Compound, Space group, System, Functional, Remark, Result, expt.
CaTi2GeO6, "Fm-3m, No. 225", at 3 GPa, PBEsol, -, average volume per atom 11.2 Å³ per atom, -
NaMg14Nb, P-6m2, +1.5% biaxial strain in the (11-20) plane, PBEsol, -, cell length c 10.31 Å; mass density 2.106 g/cm³; mean NN distance 3.072 Å; shortest Nb–neighbor distance in the first coordination shell 3.016 Å; distance from Nb to its farthest first-shell neighbor 3.199 Å; strain perpendicular to the (11-20) plane -1.264 %, -
HfPtSi, "Pnma, No. 62", +1.5% biaxial strain in the (001) plane, PET-OMat-S+D3(BJ) (machine-learned potential), -, strain energy 7.948 meV atom⁻¹; average in-plane stress (tensile positive) 5.242 GPa, -
GeBi3SbTe7, "P3m1, No. 156", +3% biaxial strain in the (0001) plane, HSE06@PBE, "doubtful: the step to a band edge, which was taken from another method's bands, may not hold here", computed energy band gap 0.37 eV, -
fcc Ni, -, -, SevenNet-l3i5 (machine-learned potential), -, VRH shear modulus G 85.91 GPa; isotropic Young's modulus in the Voigt–Reuss–Hill (VRH) scheme 227.6 GPa; elastic stiffness coefficient c11 282.9 GPa; elastic stiffness coefficient c12 183.3 GPa; elastic stiffness coefficient c44 123.8 GPa, "shear modulus = 76 GPa (typical value), Young's modulus = 200 GPa (fcc), C11 = 251 GPa (298 K), C12 = 154.9 GPa (fcc, 298 K), C44 = 124.7 GPa (single crystal, 293 K, adiabatic)"
Ti3Sn, "Cmcm, No. 63", -1% uniaxial strain along [010], PBEsol, -, density of states within about 0.2 eV of the Fermi energy 0.947 states/eV per atom; strain energy 1.020 meV atom⁻¹; uniaxial stress σ (positive in tension) -1.221 GPa, -
KInS2, "I-42d, No. 122", -, LDA, -, computed minimum direct energy gap 1.746 eV, -
ordered CuGa0.5Al0.5O2, "C2/m, No. 12", -, PBE, -, mass density 5.504 g/cm³; mean NN distance 1.900 Å; a-axis lattice constant 11.62 Å; cell parameter along the b axis 2.948 Å; cell length c 5.126 Å; lattice parameter β (conventional cell) 98.44 deg, -
SnO, -, sheet, HSE06@PBE, -, computed energy band gap 3.29 eV, -
NiCu3Al4, "P4/mmm, No. 123", -0.75% biaxial strain in the (110) plane, PBEsol, -, a-axis lattice constant 2.933 Å; cell length c 11.58 Å; mass density 5.957 g/cm³; mean NN distance 2.505 Å; shortest Al–neighbor distance in the first coordination shell 2.471 Å; distance from Al to its farthest first-shell neighbor 2.953 Å, -
Sc4Te2Se, "R-3m, No. 166", -2% biaxial strain in the (0001) plane, PET-OMAD-S (machine-learned potential), -, strain energy 5.887 meV atom⁻¹; average in-plane stress (tensile positive) -2.098 GPa, -
LaNiSi, I41md, -2% biaxial strain in the (001) plane, LDA, -, a-axis lattice constant 4.031 Å; cell length c 13.91 Å; mass density 6.631 g/cm³; mean NN distance 2.559 Å; shortest Ni–neighbor distance in the first coordination shell 2.317 Å; distance from Ni to its farthest first-shell neighbor 2.335 Å, "unstrained LaNiSi (I41md): a = 4.178, c = 14.066 Å (powder XRD)"
Zr3STe5, "P3m1, No. 156", -3% biaxial strain in the (0001) plane, optB86b-vdW, -, density of states within about 0.2 eV of the Fermi energy 0.379 states/eV per atom, -
ordered PtGe0.25Si0.75, "Pm, No. 6", -1.2% biaxial strain in the (100) plane, PBE, -, density of states within about 0.2 eV of the Fermi energy 0.248 states/eV per atom; strain energy 3.557 meV atom⁻¹; average in-plane stress (tensile positive) -2.916 GPa, -
Ca2AlTaO6, "I4/m, No. 87", at 8 GPa, LDA, -, relative volume change -3.664 %, -
Hf2V, "P-6m2, No. 187", -, PW91, -, density of states within about 0.2 eV of the Fermi energy 1.051 states/eV per atom; average Fermi velocity 2.654 10⁵ m/s, -
ordered ZnIn0.5Al1.5O4, "R-3m, No. 166", -, PBE, -, computed minimum direct energy gap 2.993 eV, -
ordered In0.5Ga0.5S, "P-3m1, No. 164", -, PET-OMAD-S+D3(BJ) (machine-learned potential), without LO-TO splitting, highest Γ-point phonon frequency 333 cm-1, -
Li2FeNi3O8, "R-3m, No. 166", +3% uniaxial strain along [0001], PBEsol, doubtful, strain energy 5.393 meV atom⁻¹; uniaxial stress σ (positive in tension) 6.629 GPa, -
InAlO3, "R-3, No. 148", -, PBEsol, -, average volume per atom 10.6 Å³ per atom, -
orthorhombic NiGe, "Pnma, No. 62", -0.75% biaxial strain in the (001) plane, PBE, -, density of states within about 0.2 eV of the Fermi energy 0.304 states/eV per atom; strain energy 1.309 meV atom⁻¹; average in-plane stress (tensile positive) -1.827 GPa, -
CdSnO3, R32, -3% biaxial strain in the (0001) plane, HSE06, -, computed minimum direct energy gap 2.207 eV, unstrained CdSnO3 (Pnma): band gap = 3.0 eV (powder)
B2 CoFe, "Pm-3m, No. 221", -2% biaxial strain in the (001) plane, PBE, -, net spin moment 2.21 Bohr magnetons per atom, "unstrained CoFe (ordered CsCl type, Pm-3m): saturation moment per atom = 2.5 μB (298 K, atomically ordered, approximate value)"
NiAs-type NiTe, P63/mmc, "-1.5% biaxial strain in the (0001) plane, other dimensions held", PBEsol, doubtful, average Fermi velocity 5.036 10⁵ m/s, -